DFT results

## Ir2PtNi [Pmmm, orthorhombic]
vdW-DF-C09 results
volume: 14 A^3/atom

## hexagonal MoP, +1.5% biaxial strain in the (0001) plane
DFT-HSE06 results
volume: 14 A^3/atom
expt.: unstrained MoP (P-6m2): volume = 14.35 Å³/atom (diffraction)

## Na2BiInS4 [P2/m, monoclinic]
DFT-HSE06 results
volume: 23 A^3/atom

## Hf4Co [I4/m, tetragonal], at 6 GPa
DFT-r2SCAN results
volume: 19 A^3/atom

## Cs3H2F [Immm, orthorhombic], at 1.5 GPa
DFT-HSE06 results
volume: 28 A^3/atom

## Ni5Al3 [Cmmm, orthorhombic]
PET-OMAD-S (machine-learned potential) results
volume: 11 A^3/atom

## CuSbF6 [R-3]
SevenNet-l3i5 (machine-learned potential) results
volume: 16 A^3/atom

## Cs2SnCl2I2 [I4/mmm, tetragonal], -0.8% biaxial strain in the (100) plane
DFT-PBEsol results
volume: 41 A^3/atom

## B5Bi2As2Sb [R3m]
DFT-PBEsol results
volume: 17 A^3/atom

## Mg4SbPN6 [Cm]
DFT-PBEsol results
volume: 12 A^3/atom

## Au5Pd [P4/mmm, tetragonal]
DFT-r2SCAN results
volume: 17 A^3/atom

## BaMgAsBr [P4/nmm, tetragonal]
DFT-HSE06 results
volume: 29 A^3/atom

## In2SnSe [I-42d, tetragonal]
DFT-PBEsol results
volume: 33 A^3/atom

## MnPt5 [Cmmm, orthorhombic], -2% biaxial strain in the (010) plane
DFT-r2SCAN results
volume: 15 A^3/atom

## Ga3NPSb [P1, triclinic]
DFT-HSE06 results
volume: 19 A^3/atom

## Ba2LaRuO6 [R-3, rhombohedral], -2% uniaxial strain along [11-20]
DFT-PBEsol results
remark: not the ground state
volume: 15 A^3/atom
expt.: unstrained Ba2LaRuO6 (P-1): volume = 15.59 Å³/atom (diffraction)